[r²SCAN] Cs₂KRuC₆N₆ (Fm3̄m): mean atomic volume = 26 Å³ per atom
[GGA-PBEsol] intermetallic MnNi₅Al (P4/mmm) (remark: not the ground state): mean atomic volume = 12 Å³ per atom
[SCAN+rVV10] TiSn₃SSe₇ (P3m1), pressurized to 4 GPa: mean atomic volume = 23 Å³ per atom
[r2SCAN+rVV10] VWMoSe6 (P3m1): mean atomic volume = 21 Å³ per atom
[MACE-MPA-0 (machine-learned potential)] Sr₂Cu₂ZnO₂S₂ (I4/mmm): mean atomic volume = 16 Å³ per atom
[GGA-PBEsol] intermetallic Fe₃Co₄Sn₂ (P3̄m1): mean atomic volume = 13 Å³ per atom
[r²SCAN] orthorhombic In₂W₃O₁₂: mean atomic volume = 19 Å³ per atom; vs lab value: volume 18.38 Å³/atom (diffraction)
[GGA-PBEsol] ilmenite ZnSnO₃, pressurized to 10 GPa: mean atomic volume = 11 Å³ per atom
[r2SCAN+rVV10] CTe₂ (Pbcn): mean atomic volume = 34 Å³ per atom
[r²SCAN] SnPbGe4Si10 (Amm2): mean atomic volume = 23 Å³ per atom
[r²SCAN] Cs3FeSe4 (I4/mmm) (remark: not the ground state; doubtful: the cell isn't fully relaxed): mean atomic volume = 41 Å³ per atom
[rev-vdW-DF2] molybdenum vanadium sulfide Mo₃VS₈ (P6̄m2), pressurized to 3 GPa: mean atomic volume = 17 Å³ per atom